Pb2Si3C5 in No. 5
functional: DFT-PBE
volume: 13.2 Å3/atom

CaSrTi2O6 in No. 123
functional: DFT-PBEsol
volume: 11.6 Å3/atom

h-BN in No. 194
functional: DFT (LDA)
volume: 8.5 Å3/atom
experimental value: volume 9.04 Å³/atom (diffraction)

ordered CdS0.5Se0.5 in No. 24, +1% (001) biaxial strain
functional: DFT-PBEsol
volume: 26.6 Å3/atom

Hf2WSiC4 in No. 156, P = 4 GPa
functional: PET-OMAD-S (machine-learned potential)
volume: 13.3 Å3/atom

ZnS in P63mc, started as P63mc (form 1)
functional: DFT-r2SCAN
volume: 19.6 Å3/atom
experimental value: volume 19.78 Å³/atom (16-layer polytype, diffraction)

PbCaZrRuO6 in No. 216
functional: DFT-PBEsol
volume: 12.8 Å3/atom

OsMnCoSi in F-43m
functional: MACE-MPA-0 (machine-learned potential)
volume: 12.2 Å3/atom

TaMoTe4 in P-6m2, +2.4% biaxial strain in the (0001) plane
functional: rev-vdW-DF2
volume: 26.9 Å3/atom

DyAl2 in No. 227
functional: MACE-MPA-0 (machine-learned potential)
remark: not the ground state
volume: 20.4 Å3/atom

Zn2NiO3 in No. 164, -2% (0001) biaxial strain
functional: PET-OMat-S (machine-learned potential)
volume: 9.7 Å3/atom

W3Re in No. 223
functional: DFT-r2SCAN
volume: 15.6 Å3/atom

LuAg2FeO4 in C2/m
functional: DFT-PBE
volume: 14.2 Å3/atom

Ag2PdH2 in No. 139
functional: DFT-PBEsol
volume: 10.9 Å3/atom

HfWO5 in No. 107
functional: revTPSS
volume: 19.5 Å3/atom

delafossite CuScO2 in No. 166
functional: MACE-MPA-0+D3(BJ) (machine-learned potential)
volume: 12.8 Å3/atom
experimental value: volume 12.75 Å³/atom (diffraction)

Sn4SSe3 in Pm
functional: vdW-DF-C09
volume: 25.9 Å3/atom

rhombohedral graphite (C) in No. 166, R-3m starting geometry (form 1)
functional: GFN1-xTB (tight binding)
volume: 8.5 Å3/atom
experimental value: volume 8.74 Å³/atom (diffraction)

TaGe in No. 216
functional: DFT-PBE
volume: 25.1 Å3/atom

alpha-quartz SiO2 in No. 154
functional: DFT (LDA)
volume: 12.2 Å3/atom
experimental value: volume 12.58 Å³/atom (298 K, diffraction)

Ta2NbN3 in No. 44, -2.25% [010] uniaxial strain
functional: PET-MAD-S 1.6 (machine-learned potential)
volume: 10.6 Å3/atom

SnO in No. 216
functional: DFT-PBE
volume: 20.4 Å3/atom
experimental value: SnO (P4/nmm): volume 18.13 Å³/atom (296 K, diffraction)

W2Si3C5 in R3m, -2% uniaxial strain along [0001]
functional: DFT-PBEsol
volume: 11.1 Å3/atom

CuCdZnO3 in No. 156
functional: DFT-PBEsol
volume: 12.9 Å3/atom

SbVS4 in No. 187, AFM stacking of FM (0001) layers
functional: PBE+D3(BJ)
volume: 19.2 Å3/atom

TiTaVSi6 in No. 3, -1% (001) biaxial strain
functional: DFT-PBE
volume: 13.7 Å3/atom

AgCuNiSn in No. 216
functional: PET-OMat-S (machine-learned potential)
volume: 15.5 Å3/atom

CdPb6Se2Te5 in No. 160
functional: MACE-MPA-0 (machine-learned potential)
volume: 43.5 Å3/atom

MgO in No. 186
functional: MACE-MPA-0+D3(BJ) (machine-learned potential)
volume: 11.9 Å3/atom
experimental value: MgO (Fm-3m): volume 9.28 Å³/atom (77 K, diffraction)

zinc-blende InP in F-43m
functional: DFT-r2SCAN
volume: 25.7 Å3/atom
experimental value: volume 25.03 Å³/atom (diffraction)

rosiaite (PbSb2O6)
functional: PET-OMat-S (machine-learned potential)
volume: 15.3 Å3/atom
experimental value: volume 14.54 Å³/atom (diffraction)

Sr3Zr2HfO9 in No. 123
functional: SevenNet-l3i5 (machine-learned potential)
volume: 14.6 Å3/atom